{"compound": "alpha-NaVO3", "space_group": "C2/c", "observed": "NaVO3 (Cc): volume 13.74 Å³/atom (diffraction)", "method": "r2SCAN+D4", "volume [Å³/atom]": 13.6}
{"compound": "PrNi5", "space_group": "P6/mmm, no. 191", "observed": "volume 14.12 Å³/atom (diffraction)", "method": "LDA", "volume [Å³/atom]": 13.1}
{"compound": "CaSnO3", "space_group": "Pnma", "observed": "volume 12.42 Å³/atom (diffraction)", "method": "optB88-vdW", "volume [Å³/atom]": 12.6}
{"compound": "Hg7InS6Cl5", "space_group": "P-1, no. 2", "observed": "volume 25.02 Å³/atom (293 K, diffraction)", "method": "HSEsol", "volume [Å³/atom]": 25.3}